DFT results

Formula & Symmetry & System & Functional & Remark & Result & measured \\
\hline
pyrite-type CdS2 & Pa-3 & (100) surface & DFT (r2SCAN) & - & IP 5.23 eV & - \\
VHfF₆ & Fm3̄m, No. 225 & - & DFT (r2SCAN) & - & net magnetic moment μ 0.00 Bohr magnetons per atom & - \\
CoMnGe & P6₃mc, No. 186 & - & DFT (r2SCAN) & the magnetic order is undecided & largest atom-resolved magnetic moment 3.55 μ_B; magnetization 0.00 T; unsigned degree of spin polarisation at EF 0.00 %; FM stabilisation energy against the most favourable competing order -2 meV per magnetic atom & CoMnGe (hexagonal Ni2In-type, P63/mmc): ordered moment 2.4 μB (for Mn, NMR); CoMnGe (orthorhombic TiNiSi-type, Pnma): saturation moment per atom 1.287 μB (literature measurement) \\
BiAuK₂ & Cmcm, No. 63 & neutral Bi monovacancy, Bi-rich conditions & r²SCAN+rVV10 & - & defect formation energy 2.59 eV & - \\
NbPtMoS7 & C2/m & (100) surface & r²SCAN+D4 & - & work function 5.22 eV & - \\
(0001) ZrSc₈N₆ surface & R3̄, No. 148 & - & DFT (r2SCAN) & - & specific surface energy 1.58 J m-2 & - \\
Ga₂Ag₂SeS₃ & C2, No. 5 & Hg-on-Ga substitution & r²SCAN, against HSE06's band edges & - & donor transition level below the conduction band minimum 1.81 eV; EA − EV 0.22 eV; deepest defect level measured from the nearest band edge 0.22 eV & - \\
Mg2Ga2S5 & P-3m1 & - & the RPA on parting layers (on PBEsol's orbitals, with r²SCAN+rVV10's spacing and relaxation) & - & exfoliation energy per unit area at the RPA level 13.0 meV/Å^2 & - \\
Zr₃AlN₂ & P6₃/mmc, No. 194 & - & DFT (PBEsol) & - & net magnetic moment μ 0.00 Bohr magnetons per atom & - \\
Zn₂SiSe₄ & I4̄2m, No. 121 & - & DFT (r2SCAN) & - & V/N 24.0 Å³ per atom & - \\
W₃Nb₅ & P4/mmm, No. 123 & - & DFT (r2SCAN) & - & theoretical energy band gap 0.00 eV & - \\
Be₂Ca₃Si₄ & P6̄2m, No. 189 & - & DFT (r2SCAN) & - & mean energy for a set of vacant lattice sites 1.92 eV & - \\